{"formula": "CdI2-type HfS₂", "xc": "PBE+D3(BJ)", "E_form [eV/atom]": -1.70}
{"formula": "hawleyite (CdS)", "case": "(110)-oriented surface, 8.2 Å film", "xc": "SCAN", "electron affinity (EA) [eV]": 4.25, "experimental value": "CdS (P63mc): electron affinity = 4.8 eV (single crystal, photoemission)"}
{"formula": "CuK₂As", "sg": "Cmcm", "case": "(010)-oriented surface, 15.2 Å film", "xc": "PBE", "mean NN distance [angstrom]": 2.807, "z_max − z_min of the slab's atomic positions [angstrom]": 14.43, "minimum interatomic distance [angstrom]": 2.297}
{"formula": "Al₂CuIr", "sg": "P4/mmm", "xc": "r2SCAN", "a-axis length [angstrom]": 2.965, "unit-cell edge length c [angstrom]": 5.996}